Computed values

cesium bismuth bromide (Cs3Bi2Br9) (space group No. 164), +1.5% uniaxial deformation along [1-100] by HSE06@PBE => calculated VBM–CBM gap 3.10 eV; vs measured: unstrained Cs3Bi2Br9 (layered vacancy-ordered triple perovskite, P-3m1): optical gap = 2.58 eV (powder, 300 K, diffuse reflectance)
berlinite aluminum phosphate (space group No. 152) by PBE+D3(BJ) => calculated VBM–CBM gap 5.51 eV; vs measured: AlPO4 (phase not stated): optical gap = 8.1 eV
2H-MoTe2 (space group P63/mmc), -1.5% biaxial strain in the (0001) plane by rev-vdW-DF2 => calculated VBM–CBM gap 0.69 eV; vs measured: unstrained MoTe2 (2H, P63/mmc): band gap = 1.0 eV (bulk, indirect)
ordered Ba0.5Sr0.5ZrO3 (space group No. 123), ε_biax = +0.75% in the (001) plane by HSE06@PBE => calculated VBM–CBM gap 5.07 eV
lithium indium diselenide (LiInSe2) (space group No. 156) by HSE06 => calculated VBM–CBM gap 0.91 eV; vs measured: LiInSe2 (Pna21): band gap = 2.83 eV (300 K, UV-vis-NIR transmission)
Co3 Cu1 Ni1 (space group No. 160) by PBE => calculated VBM–CBM gap 0.00 eV
Ge1 Hf1 S4 (space group No. 65), at 1 gigapascals by PBEsol => calculated VBM–CBM gap 0.00 eV
RbNaO (space group P4/nmm) by PBEsol+D3(BJ) => calculated VBM–CBM gap 0.86 eV
Al1 Nb1 O6 Pb2 (space group No. 25), ε_biax = -0.75% in the (001) plane by HSE06@PBE => calculated VBM–CBM gap 2.88 eV
iridium monosilicide (IrSi) (space group No. 198) by HSEsol => calculated VBM–CBM gap 0.00 eV
Ga1 In1 O3 (space group No. 140) by HSE06@PBE => calculated VBM–CBM gap 1.81 eV; vs measured: Ga1 In1 O3 (β-Ga2O3 type, C2/m): band gap = 3.3 eV (approximate)
Cd1 O2 Sn1 (space group No. 99), at 6 gigapascals by r²SCAN+rVV10 => calculated VBM–CBM gap 0.27 eV
O2 S1 Se1 Sr2 (space group No. 9), ε_biax = +3% in the (001) plane by PBE+D4 => calculated VBM–CBM gap 1.30 eV
chalcopyrite copper gallium diselenide, ε_biax = +1.6% in the (001) plane by PBE (remark: doubtful: the gap is so narrow that the bands may be crossed or inverted) => calculated VBM–CBM gap 0.14 eV; vs measured: unstrained CuGaSe2 (chalcopyrite, I-42d): band gap = 1.68 eV
Ge1 O5 W1 (space group No. 107), at 2 gigapascals by HSE06@PBE => calculated VBM–CBM gap 3.66 eV
ordered Sn0.375Ge0.625Se0.875Te0.125 (space group No. 6), under +3.6% shear between [100] and [010] by MS2 (remark: doubtful: the k-points may have missed a band edge, or a crossing of bands) => calculated VBM–CBM gap 0.59 eV
10H-SiC (space group P3m1), +1% uniaxial strain along [1-100] by GFN1-xTB (tight binding) => calculated VBM–CBM gap 2.27 eV; vs measured: unstrained SiC (4H, P63mc): band gap = 3.28 eV
B2 In1 S6 Sc1 (space group No. 148) by HSE06 => calculated VBM–CBM gap 2.20 eV
Pt1 Sn1 Te4, nanosheet by LDA => calculated VBM–CBM gap 0.00 eV
Pb1 Si1 Sn2 (space group No. 11) by LDA => calculated VBM–CBM gap 0.00 eV
Ge4SSe3 (space group Pm), +3.6% biaxial strain in the (001) plane by HSE06@PBE => calculated VBM–CBM gap 1.41 eV; vs measured: GeS0.25Se0.75 (alloy, Pnma): band gap = 1.27 eV (nanostructure, diffuse reflectance)
cubic GeTe (space group Fm-3m) by PBEsol => calculated VBM–CBM gap 0.19 eV; vs measured: GeTe (amorphous): optical gap = 0.5 eV (300 K, photon energy where absorption coefficient is 100 cm-1, optical absorption)
Al1 In1 S3 (space group No. 161), ε_biax = +1% in the (0001) plane by LDA => calculated VBM–CBM gap 1.28 eV
Sn2NS (space group P4/mmm) by PBE => calculated VBM–CBM gap 0.00 eV
MoB2 (space group P63/mmc) by PBEsol => calculated VBM–CBM gap 0.00 eV; vs measured: MoB2 (phase not stated): band gap = 0 eV (a metal, no gap)
Li2TaNbO6 (space group R3), +0.75% biaxial strain in the (11-20) plane by PBE => calculated VBM–CBM gap 3.48 eV
Al2PAs (space group P3m1), +2.4% biaxial strain in the (0001) plane by LDA => calculated VBM–CBM gap 1.38 eV
germanium phosphide (GeP), nanosheet by HSE06@PBE => calculated VBM–CBM gap 2.32 eV
Al5 N6 Y1 (space group No. 164) by PBE0@PBE => calculated VBM–CBM gap 2.11 eV
yttrium oxyiodide (YOI) (space group No. 129) by PBE => calculated VBM–CBM gap 3.42 eV
O8 Si3 Ti1 (space group No. 65), ε_biax = -2.4% in the (100) plane by PW91 => calculated VBM–CBM gap 2.04 eV
anatase-type tin dioxide, ε_biax = -1.5% in the (100) plane by HSE06@PBE => calculated VBM–CBM gap 3.45 eV; vs measured: unstrained SnO2 (P42/mnm): band gap = 3.6 eV (300 K, optical)